In experiments on LaBr3 (P63/m), the optical gap is 5.4 eV (10 K, synchrotron luminescence excitation spectra). At the GW (G₀W₀@PBE) level, hexagonal LaBr3 shows a theoretical minimum direct band gap of 5.974 eV.
At the PBE0@PBE level, a two-dimensional (2D) nanosheet of ZrSe2 shows a theoretical minimum direct band gap of 2.790 eV.